DFT results

Ba1 In4 (I4/mmm), neutral vacancy on the Ba sublattice (V_Ba), 25-atom supercell, Ba-rich conditions / SevenNet-l3i5 (machine-learned potential) (remark: doubtful) / E_form 2.19 eV
chalcopyrite CuAlS2 (I-42d) / r2SCAN+D3(BJ) (remark: doubtful: it includes the strain energy of another functional's geometry) / formation energy from the elements -1.02 eV per atom
Cd1 Hg1 S1 Se1 (R3m), (112̄0) surface plane, 6.4 Å slab / DFT-PBEsol / computed band gap Eg 1.18 eV
Li3N-type sodium nitride / AM05 / V/N 20.6 Å3/atom [experiment: Na3N (Pm-3m): volume = 26.37 Å³/atom (293 K, diffraction)]